At the r²SCAN level, PbFCl-type YSF shows a cell volume per atom of 16.2 Å³/atom. In the lab, YSF (P63/mmc) shows a volume of 19.75 Å³/atom (diffraction).

At the r²SCAN level, the (301) surface of BaCd₁₁ in #141 shows a surface energy of 0.75 J/m2.

According to HSE06, beta-SiC has a calculated bandgap of 2.23 eV. When it is measured, the band gap is 2.3 eV (β (cubic, 3C)).

According to r²SCAN, YNbN2 in P63/mmc has a crystallographic density D_x of 7.16 g/cm^3, a decomposition energy (negative if stable) of 0 meV atom⁻¹ and a cohesive energy of 6.68 eV per atom.

At the r²SCAN level, MgTe in Fm-3m shows a ΔH_f of -0.98 eV per atom. In experiments on MgTe (wurtzite (B4), P63mc), the formation enthalpy is -208 kJ/mol (298 K).

At the HSE06 level, LiGaMo₂O₈ in #2 shows a calculated lowest direct bandgap of 5.08 eV.

At the r²SCAN+DMFT at 600 K level, CuRuO₄ in #30 (double counting: following, kelvin: 600) shows a DMFT magnetic-ion character of the band-edge states (lesser of the two edge values, 0 if there is no gap or a broad band defines it) of 0.00 %.

At the r²SCAN level, the (30-1) surface of Ga2Ti7O6 in C2/m shows a surface energy of 1.31 J/m2.

According to r²SCAN, YCu₄Si₃ in #123 has a ΔH_f of -0.38 eV per atom.

At the r²SCAN level, Mg₂IrGa in #225 shows a cell volume per atom of 15.8 Å³/atom.

According to r²SCAN+rVV10, LiSr₈Mn₁₅Sb₁₆ in #8 has a cell volume per atom of 27.8 Å³/atom.

According to RPBE, the (105) surface of Cu₃Au₄ in #139 has a vacuum work function of 4.70 eV.

At the r²SCAN level, the (101) surface of Ni₄B₃ in #62 (remark: on the second side of (101), N next to Ni, H to B and Ni) shows an adsorption energy ΔE_ads of NH₃ dissociated into neighboring fragments, calculated with r2SCAN of -0.97 eV.

At the r²SCAN level, ZnInAsSe in #24 shows a shear elastic modulus of 28 GPa and a Young's modulus of 73 GPa.

At the r²SCAN+D4 level, the (112̄0) surface of 3R-NbS₂ shows a surface energy of 1.33 J/m2.

At the r²SCAN level, the (110) surface of MgIn₂GeN₄ in #121 shows a surface energy of 1.71 J/m2.

According to r²SCAN, the neutral O vacancy in CaMgGeO₄ olivine has a total magnetic moment change ΔM upon vacancy formation of 0.00 μB.

According to r²SCAN, NbPd₆Ag in #123 has a ΔH_f of -0.27 eV per atom.

At the the study of a defect (r²SCAN+rVV10, against HSE06's band edges) level, interstitial Na in CdIn4As4S in R3m shows an energy of formation of the defect with the Fermi energy at the gap centre, in the growth limit that favours it of 0.35 eV and an interstitial E_f at E_F = E_g/2 (elemental chemical potential) of -0.90 eV.

At the r²SCAN level, CaAlGe₂ in #164 shows a K_0 of 60 GPa.

At the r²SCAN level, Zr6F in R-3 (no spin) shows a cell volume per atom of 20.9 Å³/atom.

At the HSE06 without dispersion (on r²SCAN+rVV10's structures) level, InGeTe₃ in #162 (scheme: MBD-FI, parts: layers) shows an exfoliation energy E_exf at the HSE06 level with no vdW term of 0.1 meV/Å².

According to the study of a defect (r²SCAN, against HSE06's band edges), substitutional Zr on the vanadium site in zircon-type ScVO₄ has an energy of formation of the defect with the Fermi energy at the gap centre, in the growth limit that favours it of 3.00 eV.

According to r²SCAN, ordered CuIn₀.₅Al₀.₅Te₂ in #82 has a cell volume per atom of 28.8 Å³/atom.

At the r²SCAN level, EuMg₂As₂ in #164 shows a ΔH_f of -1.15 eV per atom.

At the G0W0@r²SCAN (with r²SCAN's spin-orbit coupling added) level, HgCd₂Te₃ in #9 shows a calculated minimum direct band gap (G0W0+SOC) of 0.79 eV and a calculated E_g,dir − E_g (G0W0+SOC) of 0.00 eV.

According to r²SCANh, CaSnO₃ in #62 has a calculated lowest direct bandgap of 4.29 eV, a crystallographic density D_x of 5.60 g/cm^3 and a decomposition energy (negative if stable) of -28 meV atom⁻¹. Measurements on it find a density of 5.572 g/cm³ (perovskite type, X-ray cell volume).

At the the study of a defect in DD-RSH-CAM (with r²SCAN's lattice and size correction) level, interstitial H in BaIn₂O₄ in #14 shows a DD-RSH-CAM formation energy of H_i⁺ at the VBM referenced to H₂ gas of -2.82 eV.

According to r²SCAN, Zr₂Mo₃Co in #194 has a ΔH_f of -0.10 eV per atom.

According to r²SCAN+rVV10, double perovskite Ca₃WO₆ has a ΔH_f of -3.11 eV per atom. Experiment gives it a formation enthalpy of -2930 kJ/mol (298 K, thermochemical tables).

At the DD-r²SCANH with spin-orbit coupling level, BaCuSiTe₃ in #7 shows a DD-r2SCANH minimum direct gap minus fundamental gap of 0.11 eV.

According to r²SCAN, Li₂MgSnS₄ in #31 has a K_0 of 40 GPa.